TiSiO4 in I41/a by DFT-PBEsol → V/N 8.8 Å^3/atom
Ba<sub>2</sub>YS<sub>3</sub> in P-3m1, trigonal by DFT (r2SCAN) → V/N 28.1 Å^3/atom
MnWB4 in Immm by DFT-PBEsol → V/N 8.2 Å^3/atom
Nb in Fddd, orthorhombic, -0.75% biaxial strain in the (010) plane by DFT-PBEsol → V/N 17.7 Å^3/atom [observed: unstrained Nb (Im-3m): volume 18.07 Å³/atom (diffraction)]
Pb<sub>4</sub>SnTe<sub>5</sub> in R-3m, rhombohedral by DFT-PBEsol → V/N 33.0 Å^3/atom
PtPd<sub>5</sub> in P-6m2, hexagonal by DFT-PBEsol → V/N 14.7 Å^3/atom
CdCuOS in P4/nmm, tetragonal, -0.75% biaxial strain in the (100) plane by DFT-PBEsol → V/N 15.6 Å^3/atom
SiGeO<sub>4</sub> in P1, triclinic, at 4 GPa by hybrid DFT (HSE06) → V/N 12.1 Å^3/atom
AlTe in R-3m, +0.75% biaxial strain in the (0001) plane by PET-OMat-S+D3(BJ) (machine-learned potential) → V/N 30.8 Å^3/atom
NaIBr<sub>2</sub> in R-3m, rhombohedral by DFT (LDA) → V/N 33.8 Å^3/atom
HgO in P3<sub>2</sub>21, trigonal by DFT (LDA) → V/N 15.4 Å^3/atom [observed: HgO (Imm2): volume 16.13 Å³/atom (diffraction)]
Cs<sub>4</sub>Cu<sub>3</sub>Ag in Pmm2, orthorhombic by vdW-DF-cx → V/N 37.4 Å^3/atom
NaCuC<sub>2</sub> in P4/mmm, tetragonal, +1% biaxial strain in the (110) plane by PET-OMAD-S (machine-learned potential) → V/N 17.2 Å^3/atom
TaMo<sub>4</sub> in R-3m, rhombohedral by hybrid DFT (HSE06) → V/N 15.8 Å^3/atom
In<sub>2</sub>AsSb in Pmn2<sub>1</sub>, orthorhombic by DFT (r2SCAN) → V/N 31.7 Å^3/atom
CsLiPbF₆ in P312 by SevenNet-l3i5 (machine-learned potential) → V/N 20.1 Å^3/atom
NiPd3Zn4As4 in P-43m by hybrid DFT (HSE06) → V/N 16.8 Å^3/atom
ZrSnS<sub>4</sub> in I-4, tetragonal by PET-OMat-S (machine-learned potential) → V/N 31.7 Å^3/atom
Ti<sub>6</sub>Ni<sub>4</sub>InGa in I4/mmm, tetragonal by DFT (r2SCAN) → V/N 14.7 Å^3/atom
SiGe in P3m1, at 3 GPa by B3LYP → V/N 21.3 Å^3/atom
Ti<sub>2</sub>PtPdGa<sub>2</sub> in P-6m2, hexagonal, at 4 GPa by PET-MAD-S 1.6 (machine-learned potential) → V/N 14.7 Å^3/atom
MgTiN<sub>2</sub> in R-3m, rhombohedral, at 3 GPa by MS-PBEl → V/N 9.8 Å^3/atom
Mg<sub>3</sub>Pd<sub>6</sub>Ag<sub>2</sub>Au in C2/m, monoclinic, +1.6% biaxial strain in the (001) plane by EAM (force field) (remark: doubtful: it relaxed to a cell whose proportions differ from the given one's by over 8%) → V/N 16.9 Å^3/atom
Ba<sub>3</sub>Mg<sub>2</sub>CdO<sub>6</sub> in C2, monoclinic by CAM-B3LYP → V/N 17.8 Å^3/atom